{"compound": "As2HgNa2Rb2", "space_group": "R-3m", "method": "DFT-PBEsol", "cell volume per atom [Å3/atom]": 35.0}
{"compound": "ZnN6", "space_group": "C2", "system": "+2% uniaxial strain along [100]", "method": "DFT-r2SCAN", "remark": "without LO-TO splitting", "top zone-centre optical mode [1/cm]": 2233}
{"compound": "CsAu2Cl2I", "space_group": "P21/m", "method": "DFT-r2SCAN", "electron effective mass m* [m0]": 0.54}
{"compound": "rocksalt ScSe", "space_group": "Fm-3m", "system": "-1% biaxial strain parallel to (001)", "method": "LAK", "cell volume per atom [Å3/atom]": 20.7, "experiment": "unstrained ScSe (Fm-3m): volume = 20.09 Å³/atom (diffraction)"}
{"compound": "AlGeTe3", "space_group": "P-31m", "method": "r²SCAN+rVV10", "cell volume per atom [Å3/atom]": 29.8}
{"compound": "BaSrScNbO6", "space_group": "Cm", "method": "DFT (LDA)", "remark": "doubtful: it includes the strain energy of another functional's geometry", "E_form [eV per atom]": -3.55}
{"compound": "CRu3Ti", "space_group": "Pm-3m", "method": "DFT-r2SCAN", "electron-phonon resistivity at 300 K [uOhm cm]": 17.8}
{"compound": "Cd2Mg2S3Se", "space_group": "P3m1", "method": "DFT-PBEsol", "static ε_r": 8.3}